Simulation summary

Calculations on a (11-20) slab of Al4As4InSb in R3m (film 8.3 angstroms in thickness) with r2SCAN yield a calculated smallest direct gap of 1.602 eV.
Calculations on a (1 0 0) slab of BrCl3Cs2Sn in I4mm (film 8.2 angstroms in thickness) with HSE06 yield a calculated smallest direct gap of 2.880 eV.
With HISS, we obtain for a (0 1 0) slab of Al2Ga2InP5 in Cm (film 3.9 angstroms in thickness) a calculated smallest direct gap of 3.223 eV.
Calculations on a (1 0 0) slab of orthorhombic InLiS2 (film 13.8 angstroms in thickness) with HISS yield a calculated smallest direct gap of 3.260 eV. Experiment gives bulk InLiS2 (orthorhombic wurtzite-type (beta-NaFeO2 type), Pna21) a band gap of 3.57 eV (single crystal, 300 K, optical absorption edge).
With HSE06, we obtain for the (010) surface of SrZn2F6 in C2/m (8.0 Å film) a calculated smallest direct gap of 6.867 eV.
With HSE03, we obtain for the (110) surface of Be2SeTe in I-42d (11.4 Å film) a calculated smallest direct gap of 3.129 eV.
Calculations on α-cristobalite BeF2 with HSE12 yield a calculated smallest direct gap of 10.98 eV.
With HISS, we obtain for a (0 0 1) slab of O4SiSr2 in Fddd (film 16.1 angstroms in thickness) a calculated smallest direct gap of 5.860 eV.
Calculations on a (0 0 1) slab of GaLa2N3 in C2/c (film 5.9 angstroms in thickness) with MS-B86bl yield a calculated smallest direct gap of 1.771 eV.
Calculations on the (001) surface of MgY2F8 in C2/m (8.6 Å film) with HSE06 yield a calculated smallest direct gap of 8.507 eV.
Calculations on a (1 1 0) slab of Hg2SSe in I-42d (film 10.6 angstroms in thickness) with TASK yield a calculated smallest direct gap of 1.044 eV.
With HSE06, we obtain for C2ScSe2Y3 in P3m1 a calculated smallest direct gap of 1.066 eV.
With HSE06, we obtain for Ge3N4O3Y2 in P-421m a calculated smallest direct gap of 4.059 eV.
With r²SCAN+D3(BJ), we obtain for a sheet of BiCuSeTe in R-3m (1L) a calculated smallest direct gap of 0.628 eV.
With TM, we obtain for a (10-10) slab of Cl6NaTl2Y in R-3 (film 8.7 angstroms in thickness) a calculated smallest direct gap of 3.765 eV.
Calculations on a sheet of SSeW in Pm (4 layers thick) with HISS yield a calculated smallest direct gap of 2.019 eV and a hole conductivity effective mass (directional harmonic mean) of 0.723 m_0. In the lab, SSeW (alloy, P63/mmc) shows an optical gap of 1.77 eV (1 layer, micro-photoluminescence peak).
With HSE06, we obtain for a (1 0 0) slab of CuHf2In in I4/mmm (film 4.4 angstroms in thickness) a calculated smallest direct gap of 0.331 eV.
With HSE12, we obtain for the (001) surface of Pb2CdS3 in Cmcm (11.7 Å film) a calculated smallest direct gap of 2.453 eV.
With HSE06, we obtain for a (1 0 1) slab of tetragonal AlH4Na (film 13.5 angstroms in thickness) a calculated smallest direct gap of 5.595 eV.
Calculations on a (10-10) slab of BaHfS3 in R-3c (film 4.1 angstroms in thickness) with PBEsol yield a calculated smallest direct gap of 2.611 eV.
With HSE06, we obtain for the (0001) surface of Li3As in P63/mmc (11.7 Å film) a calculated smallest direct gap of 1.914 eV.
Calculations on a (010) film of RbAg2Cl3 (about 8 Å thick (on the ordered crystal's own axes), with Na for the outermost Ag) with HISS yield a calculated smallest direct gap of 5.200 eV.
Calculations on a (0 0 1) slab of Br6Hg3Se2Zr in P21/c (film 13.5 angstroms in thickness) with HSE06 yield a calculated smallest direct gap of 2.535 eV.
Calculations on Mo3S2Se3Te in Cm with rVV10 yield a calculated smallest direct gap of 1.093 eV.
With r2SCAN, we obtain for a (11-20) slab of Cu2KNaTe2 in P-3m1 (film 8.8 angstroms in thickness) a calculated smallest direct gap of 1.933 eV.
With PBEsol, we obtain for a (11-20) slab of CaLa2O6Zr in R-3 (film 11.9 angstroms in thickness) a calculated smallest direct gap of 3.582 eV.
With r2SCAN, we obtain for the (11-20) surface of NaBeP in P63/mmc (3.7 Å film) a calculated smallest direct gap of 2.442 eV.
Calculations on Ga2SSe in P-3m1 with GLLB-SC yield a calculated smallest direct gap of 2.295 eV.
Calculations on a (11-20) slab of CFFrO3Pb in P-6m2 (film 13.5 angstroms in thickness) with HSE06 (remark: doubtful: the cells may differ in a second way, such as a distortion that only some of them made, so their differences needn't come from the stated change) yield a calculated smallest direct gap of 4.651 eV.
Calculations on a (11-20) slab of CaCuSb in P63/mmc (film 6.6 angstroms in thickness) with r2SCAN yield a calculated smallest direct gap of 0.748 eV.
With LDA, we obtain for Ge2SnTe3 in P3m1 a calculated smallest direct gap of 0.471 eV.
Calculations on the (001) surface of InAlTe3 in P21/c (11.1 Å film) with mBEEF yield a calculated smallest direct gap of 1.288 eV.